{"formula": "chalcopyrite AgGaS₂", "sg": "I4̄2d", "xc": "r2SCAN", "magnetic moment per atom [μB per atom]": 0.0}
{"formula": "Th2Pt3Te", "sg": "P4mm", "xc": "r2SCAN", "E_form [eV per atom]": -1.2}
{"formula": "K₂PdBr₆", "sg": "I4/m", "xc": "r²SCAN+rVV10", "static εr": 8}
{"formula": "LiGaH₄", "sg": "I4̄", "xc": "G0W0@r²SCAN (with r²SCAN's spin-orbit coupling added)", "calculated minimum direct band gap (G0W0+SOC) [eV]": 8.65, "smallest vertical gap minus band gap by single-shot GW including spin-orbit effects [eV]": 0.98}
{"formula": "CsSnH3", "sg": "R3m", "xc": "r²SCAN+rVV10", "average volume per atom [Å3/atom]": 22}
{"formula": "Mg2Zn2Nb2O9", "sg": "P-3c1", "xc": "r²SCAN+rVV10", "average volume per atom [Å3/atom]": 11}
{"formula": "Li₂ThN₂", "sg": "P3̄m1", "xc": "r²SCAN, averaged at 300 K", "⟨mh*⟩ [m₀]": 0.89}
{"formula": "LiYPb", "sg": "P6̄m2", "xc": "r2SCAN", "magnetic moment per atom [μB per atom]": 0.0}
{"formula": "NaCdIn₂", "sg": "R3̄m", "xc": "r²SCAN+rVV10", "solar absorption efficiency of a flat surface [%]": 13, "−ε′/ε″ (633 nm)": 2.18, "R at 633 nm [%]": 86, "visible light transmission (VLT) at 10 nm film thickness [%]": 22, "633 nm reflectivity contrast between light polarizations [points]": 2}
{"formula": "Ac₂Ni₂I", "sg": "P6̄m2", "xc": "r²SCAN+rVV10", "calculated E_gap [eV]": 0.0}
{"formula": "ZrTcP", "sg": "P6̄2m", "xc": "r2SCAN", "ρ [g/cm^3]": 7.89, "energy relative to the most stable decomposition products [meV/atom]": -124, "cohesive energy [eV per atom]": 6.27, "DOS at the Fermi level [per eV per atom]": 0.51}
{"formula": "Y₂Ga₂I", "sg": "P6₃/mmc", "xc": "r²SCAN+rVV10", "magnetic moment per atom [μB per atom]": 0.0}
{"formula": "LaMgSiAs", "sg": "P3̄m1", "xc": "phonons alone in PBEsol, at 300 K", "electron λ_mfp(300 K) [nm]": 9.0}
{"formula": "LiLu₃SiS₇", "sg": "P6₃", "xc": "r²SCAN+rVV10", "ρ [g/cm^3]": 5.73, "cohesive energy [eV per atom]": 5.33}
{"formula": "KCuO", "sg": "I4/mmm", "xc": "HSE06", "calculated Eg (direct) [eV]": 2.92}
{"formula": "KTl₂", "sg": "Fd3̄m", "xc": "r²SCAN, for the best-conducting or the mean polarisation", "energy ħω_pl of the lowest plasma resonance (highest-conductivity or mean polarisation) [eV]": 3.43}
{"formula": "NaAsSe₂", "sg": "Pm", "observed": "NaAsSe2 (gamma, monoclinic Pc): band gap 1.87 eV (powder, 300 K, diffuse reflectance)", "xc": "DD-RSH-CAM with spin-orbit coupling", "calculated E_gap [eV]": 0.6}
{"formula": "AcGeTe₄", "sg": "Pmn2₁", "case": "wavelength: 633, thickness: 10", "xc": "r²SCAN+D4, from the optical spectrum", "Drude plasma frequency [eV]": 4.62}
{"formula": "LuCuSe₂", "sg": "Pnma", "xc": "r²SCAN+D4", "E_form [eV per atom]": -1.3}
{"formula": "MoONCl", "sg": "P2₁/m", "xc": "r²SCAN+D4", "electron density-of-states effective mass [m₀]": 1.63, "minimum CB to CB+1 separation ΔE_min around the CBM [eV]": 0.17, "smallest principal value of the conduction-band effective mass tensor [m₀]": 0.55, "maximum directional electron effective mass [m₀]": 3.91, "interband spacing to the next-higher band at the electron band edge [eV]": 0.35, "hole DOS mass [m₀]": 7.24}
{"formula": "LiCl", "sg": "P6₃mc", "xc": "r2SCAN", "magnetic moment per atom [μB per atom]": 0.0}
{"formula": "CuGaCl₄", "sg": "P4̄2c", "xc": "r²SCAN+D4", "E_form [eV per atom]": -1.1}
{"formula": "LiRuCuSi", "sg": "F4̄3m", "xc": "PBEsol", "ρ [g/cm^3]": 7.22, "DOS at the Fermi level [per eV per atom]": 0.37}
{"formula": "MgIrP", "sg": "Pmc2₁", "xc": "r2SCAN", "square root of the Fermi-surface average of v_F² [10⁵ m/s]": 4.56}